r²SCAN+SOC predicts that a neutral vanadium vacancy in VPd9Zn2 in P4/mmm, tetragonal (48-atom simulation cell) has a density of electronic states g(E) within roughly 0.4 eV on either side of the Fermi level of 0.889 states/eV per atom.
GGA-PBEsol predicts that a neutral lithium interstitial defect in infinite-layer CaCuO2 (32-atom simulation cell) has a density of electronic states g(E) within roughly 0.4 eV on either side of the Fermi level of 0.162 states/eV per atom.
GW (G0W0 from r²SCAN) predicts that a phosphorus substitutional on selenium in a sheet of HfPtS3Se (25% P-doped) has a calculated maximum bandgap in the neighbourhood of the Fermi energy of 1.944 eV and a calculated energy gap between occupied and unoccupied states of 1.944 eV.
HSE gives ordered Sn0.75Ge0.25S0.75Se1.25 in P3m1, trigonal a calculated maximum bandgap in the neighbourhood of the Fermi energy of 0.762 eV and a calculated energy gap between occupied and unoccupied states of 0.762 eV.
GGA-PBEsol predicts that a nitrogen substitutional on sulfur (site 1 of 2) in ordered PbS0.6Se0.4 in C2/m, monoclinic (1 of 9 replaced) has a length of lattice vector a of 14.00 Å, a b-axis lattice constant of 4.161 Å, a length of lattice vector c of 10.25 Å, an average distance from the dopant site to its 6 nearest neighbors of 2.653 Å and a ΔV_atom/V_atom of -3.038 %.
HISS predicts that the (110) facet of LaLu2AlO6 in Pmn21, orthorhombic (film thickness 9.3 Å) has an E_vac − E_CBM of 1.35 eV.
PET-OMAD-S (machine-learned potential) predicts that neutral antisite silver on the platinum sublattice (4-fold site) in Sr2Pt3AgSn4 in P-4m2, tetragonal (30-atom simulation cell, with respect to the elemental phases) has an E_f of 0.72 eV.
vdW-DF3-opt1 predicts that CaRhIrSn2 in P4/nmm, tetragonal has a density of electronic states g(E) within roughly 0.2 eV on either side of the Fermi level of 0.526 states/eV per atom.
HSE predicts that the (11-20) facet of BaSrPtGe in R3m, rhombohedral (film thickness 6.6 Å) (remark: doubtful: it includes the strain energy of another functional's geometry) has a γ_surf of 0.60 J/m².
HSE06@PBE predicts that the (001) facet of monoclinic ZrO2 in P21/c, monoclinic (film thickness 5.2 Å) has a calculated bandgap of 5.86 eV. Experimentally, bulk ZrO2 (P21/c) has a band gap of 5.5 eV.
r²SCAN gives Sc6SiSe5 in C2/m a length of lattice vector a of 6.698 Å, a b-axis lattice constant of 11.62 Å, a length of lattice vector c of 6.712 Å, a ρ of 4.672 g cm⁻³, an average nearest-neighbor distance of 2.655 Å and a ∠(a, c) of the conventional cell of 109.5 degrees.
r²SCAN gives phi-AgIn2 in I4/mcm, tetragonal (remark: doubtful: the k-mesh, or the interpolation on it, may be too coarse) a length of lattice vector a of 6.852 Å and a length of lattice vector c of 5.735 Å. Experimentally, AgIn2 (I4/mcm) has a = 6.881, c = 5.62 Å (diffraction).
HSE predicts that Ge substituting for C (site 6 of 7) in V2Nb3Ta2C7 in R3m (14.3% Ge) has a density of electronic states g(E) within roughly 0.4 eV on either side of the Fermi level of 0.356 states/eV per atom.
HSE12+SOC predicts that the (110) facet of ZrW2MoN2 in P4mm, tetragonal (film thickness 6.4 Å) has a density of electronic states g(E) within roughly 0.2 eV on either side of the Fermi level of 0.401 states/eV per atom.
vdW-DF3-opt1 predicts that a chlorine substitutional on tellurium in tetradymite-type Bi2Se2Te (1 of 7 replaced) (remark: doubtful: it includes the strain energy of another functional's geometry) has a ΔE_sub of -0.91 eV.
r²SCAN predicts that the (110) facet of Zr2Cu in I4/mmm, tetragonal (film thickness 6.8 Å) has an average nearest-neighbor distance of 2.743 Å, a film thickness (nucleus to nucleus) of 4.413 Å and a separation of the closest pair of atoms of 2.724 Å.